crystal & space group & system & measured & method & remark & result \\
\hline
V4Pd5Pt3 & C2 & - & - & PET-OMat-S (machine-learned potential) & without LO-TO splitting & highest Γ-point phonon frequency 233 cm^-1 \\
γ-trititanium pentoxide & C2/c & -3.6% uniaxial strain along [100] & - & AM05 & - & electronic density of states near the Fermi level (within about 0.4 eV) 0.678 states/eV per atom \\
Pt2ZnGa2 & P-3m1 & - & - & HSE06 hybrid DFT & - & electronic density of states near the Fermi level (within about 0.2 eV) 0.246 states/eV per atom; G_Hill 51.11 GPa; Young's modulus (Voigt–Reuss–Hill average) 137.6 GPa; elastic modulus C11 208.8 GPa; elastic modulus C12 96.15 GPa; elastic modulus C13 117.6 GPa \\
WS2 & P-6m2 & at 2 GPa & WS2 (R3m) at ambient pressure: volume 17.74 Å³/atom (diffraction) & HSE06+D3 & - & average volume per atom 18 A^3/atom \\
enargite-type copper selenophosphate & - & +3% uniaxial strain along [100] & unstrained Cu3PSe4 (Pmn21): volume 20.45 Å³/atom (diffraction) & r2SCAN meta-GGA & - & average volume per atom 21 A^3/atom \\
LiH & Fm-3m & - & - & WC & - & calculated electronic band gap 2.8 eV \\
LaSnO & P4/nmm & - & - & MACE-MPA-0 (machine-learned potential) & - & ΔE_f -2.3 eV per atom \\
C2H8CoN2O4Te2 & P2_1/c & at 8 GPa & - & PBEsol+DMFT & - & largest persistent d-electron local moment in the paramagnet 2.841 μ_B; largest instantaneous d-shell moment m_inst 2.882 μ_B \\
W2CoNiSi2 & R-3m & - & - & GGA-PBEsol & - & average volume per atom 14 A^3/atom \\
GaCoNiV & F-43m & on the lattice of VIrCoGa & - & N12 & - & net magnetic moment μ 0.3 μB/atom \\
MoVSiC3 & P3m1 & - & - & r2SCAN meta-GGA & - & electronic density of states near the Fermi level (within about 0.4 eV) 0.524 states/eV per atom; spin polarization near the Fermi level 18.27 %; largest on-site spin moment 0.644 μ_B \\
SnAl2ZnN4 & Cm & - & - & HSE06 hybrid DFT & - & relative energy taking the Pm atomic ordering with 46% unlike-species pairs as zero -25.46 meV atom⁻¹ \\